[PBE] silica (SiO2) (Cm): lattice constant a = 10.47 Å, lattice constant b = 15.25 Å, lattice constant c = 9.028 Å, density = 1.722 g/cm³, mean distance to the nearest neighbour = 1.620 Å, β of the conventional cell = 105.4 °; vs measured: a = 10.33, b = 15.01, c = 8.86 Å (298 K, laboratory powder XRD, on the paper's own axes); SiO2 (phase not stated): density = 2.65 g/cm³ (crystalline)
[PBE] Pb3SnTi2O9 (Pmm2), +2.4% biaxial strain in the (010) plane: lattice constant a = 3.958 Å, lattice constant b = 11.39 Å, lattice constant c = 5.009 Å, density = 7.205 g/cm³, mean distance to the nearest neighbour = 2.027 Å, shortest distance from Pb to its first shell of neighbours = 2.458 Å